Simulation summary

formula  symmetry  case  experiment  functional  remark  result
Ti5CN4  I4/m  -  -  MACE-MPA-0 (machine-learned potential)  -  formation energy -1.64 eV per atom
rhombohedral CrSiTe3 (chromium silicon telluride)  R-3, no. 148  point defect Bi_Si, 1 in 6  -  r²SCAN  doubtful: it includes the strain energy of another functional's geometry  substitution energy 0.74 eV
rhombohedral CdCl2 (cadmium chloride)  R-3m, no. 166  sheet, 3 layers  -  r²SCAN+rVV10  -  ionization potential 8.32 eV
monoclinic Ni2Cl3Br  C2/m, no. 12  -  -  GGA-PBE  -  calculated band gap 0.89 eV
GaTe  -  sheet  -  GGA-PBE  -  electron affinity 3.62 eV
tetragonal Na6AsPSe8  P-4, no. 81  -  -  r²SCAN  -  calculated gap between filled and empty levels 0.971 eV
tetragonal Ba3Zr2O7  I4/mmm, no. 139  point defect As_O (site 2 of 3), 14.3% As  -  GGA-PBEsol  doubtful  net spin moment of the cell 0.108 μB; largest spin moment on one atom 0.037 μB
hexagonal AgCu2Sn  P-6m2, no. 187  point defect Ge_Sn, 1 in 8  -  r²SCAN  -  density of states within about 0.4 eV of the Fermi level 0.401 states/eV per atom
rhombohedral Mg (magnesium)  R-3m, no. 166  -  Mg (P63/mmc): volume = 23.24 Å³/atom (diffraction)  EAM (force field)  -  volume 22.7 Å³ per atom
rhombohedral MgZnO2(10-10) surface  R-3m, no. 166  5.2 Å film  -  GGA-PBE  -  ionization potential 4.10 eV
cubic K4BrCl3  Im-3m, no. 229  -  -  r²SCAN+D4  -  mean electron effective mass 0.39 electron masses
trigonal SnSSe  P3m1, no. 156  sheet, 3 layers  -  PBE+D3(BJ)  -  cleavage energy 0.36 J/m²
orthorhombic Na2LiN3O6(010) surface  Imm2, no. 44  15.4 Å film  -  r²SCAN+rVV10  -  ionization potential 5.34 eV
rhombohedral B2NP  R3m, no. 160  -  -  HSE03  -  calculated widest gap near the Fermi level 0.900 eV; calculated gap between filled and empty levels 0.900 eV
MnFe3  Cmmm  (010) surface, 6.0 Å film  -  GGA-PBE  doubtful  calculated band gap 0.00 eV
monoclinic BaTiS3 (barium titanium sulfide)  Pm, no. 6  neutral point defect Ba_i, 30-atom cell  -  GGA-PBE  doubtful  net spin moment of the cell 0.444 μB; largest spin moment on one atom 0.070 μB
orthorhombic Li3Mg3Ag2  Amm2, no. 38  point defect Sn_Li (site 1 of 2), 1 in 12  -  GGA-PBE  -  density of states within about 0.4 eV of the Fermi level 0.351 states/eV per atom
GaAl3N4  P-43m  neutral N vacancy, 32-atom cell, from the pure elements  -  GGA-PBEsol  -  formation energy 5.35 eV
AlAs (aluminum arsenide)  -  -  bulk modulus = 77 GPa (zincblende)  GGA-PBE  -  bulk modulus 67 GPa
alpha-quartz silica(0001) surface  P3121, no. 152  10.9 Å film  SiO2 (quartz, P3121): mean surface energy = 0.78 J/m² (powder)  r²SCAN+rVV10  doubtful: it includes the strain energy of another functional's geometry  surface energy 2.66 J/m²
HfTaSe4  -  sheet  -  GGA-PBEsol  -  density of states within about 0.4 eV of the Fermi level 0.372 states/eV per atom
tetragonal Pb3S2Se(110) surface  I4/mmm, no. 139  9.0 Å film  -  GGA-PBEsol  -  electron affinity 3.62 eV
orthorhombic Cu2Al3(001) surface  Immm, no. 71  20.8 Å film  -  LDA  -  density of states within about 0.2 eV of the Fermi level 0.305 states/eV per atom
trigonal LaYO3 (lanthanum yttrium oxide)  P-3m1, no. 164  (11-20) surface, 7.5 Å film  -  LAK  -  electron affinity 1.24 eV